DFT results

Task: estimate the DFT-PBE result for MgZn₂O₃ (magnesium zinc oxide) (space group #44) (10 GPa).
Answer: volume per atom 11 Å3/atom

Q: What does DFT (LDA) give for ordered Sc₀.₅Ga₀.₅N (space group #115)?
A: The volume per atom is 13 Å3/atom.

Q: What does DFT-PBE give for intermetallic Mg₂PtPd (space group #225) (uniaxial strain ∥ [111]: +0.5%)?
A: The volume per atom is 16 Å3/atom.

Q: What does DFT (r2SCAN) give for intermetallic NbW₃Mo₂ (space group #38) (uniaxial strain ∥ [010]: +0.75%)?
A: The volume per atom is 16 Å3/atom.

Q: What does rigid-ion Morse (force field) give for Mg₂ZnO₃ (magnesium zinc oxide) (space group #156) (17% unlike-species pairs, P3m1 ordering)?
A: The volume per atom is 12 Å3/atom.

Q: What does DFT-PBEsol give for Ba₂GeTe₃ (space group #164)?
A: The volume per atom is 36 Å3/atom.

Task: estimate the MACE-MPA-0 (machine-learned potential) result for Cu (space group Fm-3m).
Answer: volume per atom 12 Å3/atom
In experiments on it, the volume is 11.79 Å³/atom (293 K, diffraction).

Task: estimate the DFT-PBEsol result for ordered Mg₀.₅Zn₀.₅Se (space group #8) ((100) plane strained biaxially by +1.6%).
Answer: volume per atom 25 Å3/atom

Q: What does CHGNet 0.3.0 (machine-learned potential) give for Sc₃NSe₃ (space group #189) (uniaxial strain ∥ [112̄0]: +3%)?
A: The volume per atom is 20 Å3/atom.

Q: What does DFT-PBEsol give for In4SeS3 (space group Pm)?
A: The volume per atom is 24 Å3/atom.

Q: What does DFT-PBEsol give for Si₂CGe (space group #8) (uniaxial strain ∥ [100]: +2.4%)?
A: The volume per atom is 15 Å3/atom.

Task: estimate the DFT-PBE result for ScInGe (space group F-43m).
Answer: volume per atom 25 Å3/atom